Calculations on HfTiSe4 (#7) with r2SCAN yield a lattice parameter a of 6.322 angstrom, a b of 6.517 angstrom and a cell parameter along the c axis of 6.562 angstrom. With PBEsol, we obtain for Mg2ZnO3 (#164) a lattice parameter a of 2.997 angstrom and a cell parameter along the c axis of 7.307 angstrom. Calculations on the Ta_Ti defect in inverse perovskite Ti3InC (doped with 4.17% tantalum) with PBEsol yield a lattice parameter a of 4.204 angstrom, a ⟨d⟩ from the doped site to its 2 NNs of 2.149 angstrom and a change in average atomic volume of 0.304 %. Measurements on CoNbO4 (C2/m) find a = 12.129, b = 3.749, c = 6.512 Å (on the paper's own axes). With PBEsol, we obtain for CoNbO4 (#12) a lattice parameter a of 12.09 angstrom, a b of 3.779 angstrom, a cell parameter along the c axis of 6.415 angstrom, a density of 5.139 g/cm³, a mean nearest-neighbour (NN) spacing of 1.844 angstrom and a conventional unit-cell parameter β of 107.8 deg. Calculations on the O_N defect (site 8 of 8) in TaWTi2N4 (#156) (doped with 4.17% oxygen) with PBEsol yield a lattice parameter a of 2.874 angstrom, a cell parameter along the c axis of 22.19 angstrom, a ⟨d⟩ from the doped site to its 6 NNs of 2.218 angstrom and a change in average atomic volume of -0.049 %. Calculations on Cl substituting for Se (site 2 of 4) in WSSe (P3m1) (1 in 12) with PBE+D3(BJ) yield a lattice parameter a of 3.209 angstrom, a cell parameter along the c axis of 24.87 angstrom, a ⟨d⟩ from the doped site to its 3 NNs of 2.491 angstrom and a change in average atomic volume of -0.658 %. When PtSe2 (P-3m1) is measured, a = 3.728, c = 5.081 Å (Cd(OH)2 type, 293 K, X-ray powder diffraction). Calculations on 1T-PtSe2 with PBE+D3(BJ) yield a lattice parameter a of 3.770 angstrom and a cell parameter along the c axis of 4.829 angstrom. Experiment gives Ti3O5 (Cmcm) a = 3.747, b = 9.465, c = 9.715 Å (diffraction, on the paper's own axes). Experiment gives Ti3O5 (C2/m) a density of 4.24 g/cm³ (298 K). With PBEsol, we obtain for α-Ti3O5 a lattice parameter a of 3.761 angstrom, a b of 9.756 angstrom, a cell parameter along the c axis of 9.917 angstrom, a density of 4.081 g/cm³, a mean nearest-neighbour (NN) spacing of 1.924 angstrom and a shortest interatomic distance of 1.897 angstrom.